According to PBEsol, B19 PtNb has a volume of 16 Å³/atom. According to r²SCAN, Ba₂CsO₆I (R3) has a volume of 20 Å³/atom. At the LDA level, NbAl (Cm) shows a density of states within about 0.2 eV of the Fermi level of 0.613 states/eV per atom. According to PBEsol, ZnHg₂SeTe₂ (Cm) has a lowest optical phonon at the zone centre (negative if imaginary) of 23.52 cm⁻¹, a mean lattice thermal conductivity at 300 K of 1.433 W/(m K) and a mean lattice thermal conductivity at 300 K with a single isotope of each element of 1.437 W/(m K). At the PBEsol level, the scandium indium nitride ScIn₂N₃ (P3m1) ((0001) plane strained biaxially by +1%) shows a volume of 15 Å³/atom. Measurements on unstrained BaO2 (I4/mmm) find a volume of 16.33 Å³/atom (diffraction). According to HSE06, CaC2-type barium peroxide (+1.5% [110] uniaxial strain) has a volume of 17 Å³/atom. According to rev-vdW-DF2, the lutetium sulfide Lu₃S₂ (R3̄m) has a density of states within about 0.2 eV of the Fermi level of 0.747 states/eV per atom. At the PET-OMAD-S (machine-learned potential) level, Ti3VC2Sn2 (P3m1) shows an elastic constant C44 of 92.78 GPa, a Poisson's ratio (Hill average) of 0.246, a longitudinal speed of sound in a polycrystal of 6.116 km/s, a transverse speed of sound in a polycrystal of 3.548 km/s and an elastic Debye temperature of 484.8 K. At the r2SCAN+rVV10 level, ordered NaLiS₀.₅Se₀.₅ (P4mm) (remark: doubtful) shows a hole mass (harmonic mean over directions) of 0.733 m_e. According to r²SCAN, In2AlGaS4 (P1) (on the lattice of In2AlGaSe4) has a lowest optical phonon at the zone centre (negative if imaginary) of 27.93 cm⁻¹. According to MACE-MPA-0 (machine-learned potential), TaAuNi₂ intermetallic (I4/mmm) has a lowest optical phonon at the zone centre (negative if imaginary) of 93.64 cm⁻¹. At the PET-OMat-S+D3(BJ) (machine-learned potential) level, ScBi3Se6 (R3m) shows an elastic constant C44 of 15.82 GPa and a Poisson's ratio (Hill average) of 0.291. At the QSGW level, PtSnS₂Se₂ (P3m1) shows a calculated smallest direct gap of 2.105 eV. According to r²SCAN, Na₂FrAsS₄ (I4̄2m) ((100)-plane biaxial strain: +2.25%, cell clamped out of plane) has a static dielectric constant of 7. At the r²SCAN level, the sodium copper cadmium sulfide NaCuCdS₂ (P3m1) shows a calculated smallest direct gap of 0.471 eV. Measurements on RuO2 (P42/mnm) find a highest zone-centre phonon of 716 cm⁻¹ (rutile, single crystal, B2g, highest of Raman-active modes only, Raman scattering). At the r²SCAN level, rutile-type ruthenium dioxide (remark: without LO-TO splitting) shows a highest zone-center phonon frequency of 711 cm-1. In experiments on unstrained MgSe (zinc blende, F-43m), the band gap is 4.05 eV (300 K). According to HSE06, zincblende magnesium selenide ((111) plane strained biaxially by +2.4%) has a calculated band gap of 3.3 eV. According to r²SCAN, Ir₃Ga₂Al intermetallic (P4/mmm) has a volume of 14 Å³/atom. Experimentally, MgZnO2 (alloy, P63mc) has a band gap of 4.5 eV (film). According to HSE06, MgZnO2 (Cmmm) (-0.75% biaxial strain in the (001) plane) has a calculated band gap of 3.8 eV. According to rev-vdW-DF2, the niobium vanadium nitride NbVN₂ (Pmm2) (1/1 SL) has a volume of 10 Å³/atom. According to MS-PBEl, ordered VGe₀.₅Si₁.₅ (Amm2) has a formation energy of -0.3 eV/atom. According to r²SCAN, BaOsO3 (Pm-3m) has a lowest optical phonon at the zone centre (negative if imaginary) of 128.5 cm⁻¹. At the PBEsol level, Al3PAsSb (P3m1) shows a lowest optical phonon at the zone centre (negative if imaginary) of 51.64 cm⁻¹. According to HSE06, the rubidium zinc antimonide RbZnSb (P6₃/mmc) (lattice parameters set to KZnSb values) has a calculated smallest direct gap of 1.455 eV. At the r²SCAN level, Y6C2NO3 (C2/m) (at 2 GPa) shows a volume of 15 Å³/atom. According to r2SCAN+D3(BJ), Re₃HfS₆Te₂ (P3m1) (remark: doubtful: two programs disagree under rVV10) has a lattice constant c of 24.68 Å. At the PBEsol level, Sr₂Zn₃Al intermetallic (P6̄m2) shows a formation energy of -0.2 eV/atom. At the vdW-DF2 level, Li₃NbO₄ (lithium orthoniobate) (I4/mmm) ((110) plane strained biaxially by -0.75%) shows a calculated smallest direct gap of 1.146 eV. At the PBEsol level, KCdF2Br (P4/mmm) shows a mean electron effective mass of 0.34 m_e. At the LDA level, Na2Au2Ba2Te3Se (P1) (remark: doubtful: it includes the strain energy of another functional's geometry) shows a formation energy of -1.0 eV/atom. At the r²SCAN level, the actinium indium selenide AcInSe₂ (P2₁/m) shows a static dielectric constant of 27. According to optB86b-vdW, Li₂SnO₃ (lithium stannate) (Cmmm) (remark: without LO-TO splitting) has a highest zone-center phonon frequency of 609 cm-1.